[SevenNet-l3i5 (machine-learned potential)] Cu2InAlO4 (No. 149): atomic volume = 12.1 Å³ per atom
[SevenNet-0 (machine-learned potential)] SnWO5 (No. 6), under uniaxial strain of +1.2% in the [100] direction: atomic volume = 14.5 Å³ per atom
[DFT-LDA] Al3PAs2 (No. 44), under uniaxial strain of +1% in the [010] direction: atomic volume = 21.6 Å³ per atom
[r²SCAN] Na3BN2 (No. 14): atomic volume = 13.5 Å³ per atom; vs observed: volume 13.87 Å³/atom (diffraction)
[GGA-PBE] PbGe3Si2N8 (No. 6): atomic volume = 12.8 Å³ per atom
[rigid-ion Morse (force field)] MgZn3O4 (No. 25), biaxially strained by -3% in the (001) plane: atomic volume = 11.6 Å³ per atom
[GGA-PBE] LaYAl2O6 (No. 155), under uniaxial strain of -1% in the [0001] direction: atomic volume = 10.7 Å³ per atom
[GGA-PBEsol] NbMo2CrN4 (No. 10): atomic volume = 9.6 Å³ per atom
[GFN1-xTB (tight binding)] 2H-WSe2 (No. 194), biaxially strained by +3% in the (0001) plane: atomic volume = 19.8 Å³ per atom; vs observed: unstrained WSe2 (P63/mmc): volume 20.26 Å³/atom (diffraction)
[r²SCAN] SnTiO2Se (No. 25) (remark: doubtful: it relaxed to a cell whose proportions differ from the given one's by over 8%): atomic volume = 18.4 Å³ per atom
[MACE-MPA-0 (machine-learned potential)] tetragonal La2CoO4 (I4/mmm), -1% biaxial strain in the (110) plane: atomic volume = 13.6 Å³ per atom; vs observed: unstrained La2CoO4 (Cmce): volume 13.50 Å³/atom (diffraction)
[DFT-LDA] Sb (Pm-3m), at 1 GPa: atomic volume = 27.7 Å³ per atom; vs observed: Sb (Pm-3m) at ambient pressure: volume 31.55 Å³/atom (diffraction)
[GGA-PBE] Sr2TiSnO6 (No. 123): atomic volume = 13.1 Å³ per atom
[PET-MAD-S 1.6 (machine-learned potential)] ZrTaN2 (No. 187), under uniaxial strain of -2.25% in the [11-20] direction: atomic volume = 11.0 Å³ per atom
[PET-MAD-S 1.6 (machine-learned potential)] Rb4PtPdC4 (No. 164), biaxially strained by +3% in the (0001) plane: atomic volume = 27.5 Å³ per atom
[GGA-PBEsol] Zr3N4 (No. 220): atomic volume = 15.6 Å³ per atom